At the PBE+D3(BJ) level, an ultrathin sheet of bulk Janus 3R-MoSSe (4 layers) shows a calculated band gap of 0.00 eV. In experiments on MoSSe (P3m1), the optical gap is 1.78 eV (film, 1 layer, 0 K, photoluminescence of the neutral exciton).
At the DFT (r2SCAN) level, a (10-10)-oriented KBiS2 surface in R-3m (3.6 Å film) (remark: doubtful: the gap is so narrow that the bands may be crossed or inverted) shows a calculated band gap of 0.02 eV. When bulk KBiS2 (R-3m) is measured, the band gap is 1.55 eV (powder, diffuse reflectance).
At the DFT-PBE level, a (11-20)-oriented InGaAs2 surface in P3m1 (6.2 Å film) shows a calculated band gap of 0.84 eV. When Ga0.5In0.5As (alloy, F-43m) is measured, the band gap is 0.72 eV (polycrystal, 300 K, direct, n = 5e16 to 2.5e18 cm-3, photoconductivity).
According to GLLB-SC, Ga2SeS in P-3m1 has a calculated band gap of 2.12 eV.
According to DFT-PBEsol, delta-ZrH2 in Fm-3m has a calculated band gap of 0.00 eV.
According to hybrid DFT (HSE06), TaVMo2O11 in R3m has a calculated band gap of 2.44 eV.
At the DFT-PBEsol level, a (100)-oriented Mg5Se2Te3 surface in C2/m (9.2 Å film) shows a calculated band gap of 1.47 eV.
At the HSE06@PBE level, the (001) surface of high-temperature clinoenstatite (MgSiO3) in C2/c (7.4 Å film) shows a calculated band gap of 4.86 eV. In the lab, bulk MgSiO3 (enstatite, Pbca) shows a band gap of 8.8 eV (300 K, normal-incidence specular reflectance).